Compound  Space group  Case  lab value  Method  Remark  Result
HgS  P63mc  -  HgS (P3121): band gap 2.1 eV (red form)  rVV10  -  calculated band gap 0.00 eV
Cu2NiF5  C2/c  -  -  PBE+U  -  lattice constant a 10.64 Å; lattice constant b 5.250 Å; lattice constant c 7.326 Å; β of the conventional cell 109.2 °
Hf6CN3  Pm  -1.5% isotropic strain within the (100) plane  -  r²SCAN  -  volume 13.7 Å³ per atom
PbBiInTe4  I-4m2  -  -  MACE-MPA-0 (machine-learned potential)  -  lowest optical phonon at the zone centre (negative if imaginary) -62.96 cm⁻¹
gallium arsenide  -  [110] axis strained uniaxially by +1.6%  unstrained GaAs (F-43m): highest zone-centre phonon 269 cm⁻¹ (far-infrared ellipsometry)  DFT-LDA  without LO-TO splitting  highest zone-center phonon 272 cm⁻¹
MgSn5O6  P4mm  -  -  revPBE+D3  -  hole mass (harmonic mean over directions) 1.279 m_e
silicon carbide  R-3m  -  SiC (3C, F-43m): smallest direct gap 5.8 eV (X5v-X1c critical point transition, assigned with band calculation, reflectivity)  DFT-LDA  -  calculated smallest direct gap 1.798 eV
Ta2Co  I4/mcm  -  band gap 0 eV (C16, a metal, no gap)  SCAN  -  calculated band gap 0.00 eV
Li2BiNbO6  R-3  -  -  HSE06@PBE  -  calculated smallest direct gap 2.984 eV
In2Ga2P3Sb  Amm2  -  -  LAK  doubtful: the gap is so narrow that the bands may be inverted  hole mass (harmonic mean over directions) 0.170 m_e
Cs2PtC2  P-3m1  -  -  GGA-PBEsol  -  lowest optical phonon at the zone centre (negative if imaginary) 26.61 cm⁻¹
Co2ZrTiO6  R3  -  -  SevenNet-l3i5 (machine-learned potential)  -  shear modulus (Hill average) 44.62 GPa; Young's modulus (Hill average) 122.0 GPa; elastic constant C11 249.3 GPa; elastic constant C12 147.6 GPa; elastic constant C13 104.9 GPa; elastic constant C33 195.9 GPa
Ga2NP  Pm  -1% isotropic strain within the (100) plane  -  GGA-PBEsol  -  lattice constant a 6.123 Å; lattice constant b 3.470 Å; lattice constant c 11.48 Å; density 5.022 g/cm³; mean distance to the nearest neighbour 2.068 Å; shortest distance from N to its first shell of neighbours 1.938 Å
Co2In  P63/mmc  at 16 GPa  -  LAK  -  magnetic moment 1.06 μB per atom
thallium gallium disulfide  P-6m2  -  TlGaS2 (C2/c): density 5.72 g/cm³ (single crystal, 293 K)  r2SCAN+D3(BJ)  -  density 5.749 g/cm³; mean distance to the nearest neighbour 2.467 Å; lattice constant a 3.757 Å; lattice constant c 15.98 Å; mean distance from the Tl site to its 4 nearest neighbours 2.618 Å
β-tridymite silica  P63/mmc  -  SiO2 (P42/mnm): optical gap 8.75 eV (single crystal, 290 K, optical absorption threshold)  HSE  -  calculated smallest direct gap 7.153 eV
In5BN6  P31m  -  -  r²SCAN  -  bulk modulus 162 GPa
Mg2PBr  P-6m2  [1-100]–[11-20] shear strain: +3%  -  GGA-PBEsol  doubtful: differences from other cells or methods may come from unequal k-meshes, smearings or other settings  electron effective mass 0.23 electron masses
CdGeNAs  P3m1  using the CdGeNSb cell parameters  -  PET-OMat-S (machine-learned potential)  without LO-TO splitting  highest zone-center phonon 607 cm⁻¹
ScInN2  P4/mmm  +1.5% uniaxial strain along [001], other dimensions held  -  PET-OMat-S+D3(BJ) (machine-learned potential)  without LO-TO splitting  highest zone-center phonon 491 cm⁻¹
germanium  -  -  volume 22.64 Å³/atom (298 K, diffraction)  PET-OMAD-S (machine-learned potential)  -  volume 22.8 Å³ per atom
Sc4InN5  Immm  -  -  PET-MAD-S 1.6 (machine-learned potential)  -  volume 11.6 Å³ per atom
Mn6Ag3O13  C2/m  -  -  PBE+U  -  volume 11.5 Å³ per atom
GeSi2N4  Imma  -1.6% biaxial strain in the (001) plane  -  GGA-PBE  doubtful  energy relative to the unstrained cell 7.801 meV/atom
A-type yttrium oxide  -  -  Y2O3 (Ia-3): volume 14.91 Å³/atom (diffraction)  GGA-PBE  -  volume 13.8 Å³ per atom
Ga6SbAs5  P3m1  +1.5% biaxial strain in the (11-20) plane  -  GFN1-xTB (tight binding)  -  energy relative to the unstrained cell 3.582 meV/atom; mean in-plane stress, positive in tension 1.582 GPa
CaF2-type cobalt disilicide  -  -  CoSi2 (Fm-3m): bulk modulus 158 GPa (298 K, 660 A film on Si(100), from fitted C11 and C12, Brillouin scattering)  PET-OMat-S (machine-learned potential)  -  bulk modulus 178 GPa
alpha-silicon nitride  -  +2.4% strain along [11-20], no Poisson relaxation  Si3N4 (amorphous): electron mass 0.5 m_e (film, approximate value)  GGA-PBE  -  electron effective mass 0.53 electron masses
PbHg5S3Se3  Cm  -  -  PET-MAD-S 1.6+D3(BJ) (machine-learned potential)  -  lowest optical phonon at the zone centre (negative if imaginary) 10.43 cm⁻¹
L12 PtNi3  Pm-3m  -  -  vdW-DF-cx  -  density of states within about 0.2 eV of the Fermi level 1.652 states/eV per atom; mean Fermi velocity 2.539 10⁵ m/s; spin polarisation near the Fermi level -61.99 %; largest spin moment on one atom 0.668 μB
yttrium nitride  P-6m2  -  YN (Fm-3m): volume 14.65 Å³/atom (diffraction)  PET-MAD-S 1.6 (machine-learned potential)  -  volume 14.7 Å³ per atom
Ti2CS2  I4/mmm  -1% isotropic strain within the (001) plane  -  optB88-vdW  -  volume 17.6 Å³ per atom